DFT results

rock-salt GeSe in Fm-3m
functional: PBEsol
K0: 68 GPa
observed: GeSe (Pnma): bulk modulus 37.9 GPa

Ga6Te3Se2S, sheet, uniaxial strain of +6% parallel to the shortest primitive vector
functional: PBE+D3(BJ)
ΔE vs. the undeformed cell: 20.67 meV atom⁻¹
uniaxial stress (tension positive): 3.290 N/m

Hf2ZrNbO8 in I-42m
functional: MACE-MPA-0 (machine-learned potential)
lowest zone-center optical phonon frequency (negative if imaginary): 79.47 cm⁻¹

GeSi5N8 in Pm, -1.5% biaxial strain in the (010) plane
functional: GFN1-xTB (tight binding)
volume: 11.3 Å3/atom